DFT results

With r2SCANh, we obtain for ScVO4 in P2/c (uniaxial strain ∥ [010]: -2.4%, transverse dimensions constant) a calculated band gap of 3.06 eV. As measured, unstrained ScVO4 (I41/amd) has an optical gap of 3.49 eV (77 K, lowest band of the luminescence excitation spectrum).
With r²SCAN, we obtain for M'-type LuTaO4 (+2.4% equibiaxial strain in (100), other strain components zero) a calculated band gap of 4.71 eV.
Calculations on Y2ScAlN4 in Pmmm with HSE yield a calculated smallest direct gap of 1.430 eV.
Calculations on Ag3Al2GaSe6 in P31m with HISS yield a calculated band gap of 1.82 eV.